DFT results

YNiZn₄ (F-43m)
functional: PBEsol
volume: 15 Å³/atom

PtTa₂Te₆ (C2/m), at a pressure of 0.5 GPa
functional: r²SCAN+D3(BJ)
volume: 27 Å³/atom

TaNbAs2 (Imm2)
functional: HSE06
volume: 17 Å³/atom

Nb4GaS8 (F-43m)
functional: TM
volume: 19 Å³/atom
observed: volume 19.15 Å³/atom (50 K, diffraction)

B2 IrAl (Pm-3m), at a pressure of 12 GPa
functional: vdW-DF-cx
volume: 13 Å³/atom

Ni₃Ga (I4/mmm)
functional: PET-OMat-S (machine-learned potential)
volume: 11 Å³/atom

carbon dioxide-III (Cmce)
functional: PET-OMat-S+D3(BJ) (machine-learned potential)
volume: 15 Å³/atom
observed: CO2 (Pa-3): volume 14.82 Å³/atom (150 K, diffraction)

Zr6SiSb2 (P-62m)
functional: PET-OMAD-S (machine-learned potential)
volume: 21 Å³/atom

Al₆N₂P₃As (P3m1)
functional: r2SCAN
volume: 17 Å³/atom

Ga₄SiC₄ (P6₃mc), ε_biax = +0.75% in the (0001) plane
functional: PBEsol
volume: 12 Å³/atom

CaWF₆ (Fm-3m)
functional: r2SCAN
volume: 19 Å³/atom

C₂₂H₈NiO₆S₁₂ (P2₁/c), at a pressure of 3 GPa
functional: rVV10
remark: doubtful: the cell isn't fully relaxed
volume: 12 Å³/atom
observed: C22H8NiO6S12 (P21/c) at ambient pressure: volume 14.38 Å³/atom (290 K, diffraction)

Ru3Ir2NiAl2 (P4/mmm)
functional: PBEsol
volume: 13 Å³/atom

Ge2Si (I4/mmm), started as MoSi2 type
functional: r2SCAN
volume: 19 Å³/atom

C2H12Ga2N2 (P21/c), at 2 GPa
functional: rVV10
volume: 8 Å³/atom

V₈Zn (I4/mmm)
functional: PET-OMat-S (machine-learned potential)
volume: 14 Å³/atom

Fe₆InSi (R-3m), in the ferromagnetic phase
functional: LDA
volume: 11 Å³/atom

Hf₂SnSSe₅ (P3m1)
functional: r²SCAN+D3(BJ)
volume: 25 Å³/atom

YCu₂Sn₂ (P4/nmm), ε_biax = -2% in the (001) plane
functional: PBEsol
volume: 19 Å³/atom

TiMnV₄Mo₂ (Pmmn), ε_biax = -2.4% in the (001) plane
functional: SevenNet-l3i5 (machine-learned potential)
volume: 14 Å³/atom

LaTlInSbSe₄ (P2/m)
functional: TM
volume: 29 Å³/atom

Zr2Mn3Al (R-3m), at 5 GPa
functional: PET-OMat-S (machine-learned potential)
volume: 15 Å³/atom

Hf3Nb2Se9Te (P3m1)
functional: r²SCAN+rVV10
volume: 24 Å³/atom

Zn₄SeTe₂S (Cm)
functional: optB88-vdW
volume: 25 Å³/atom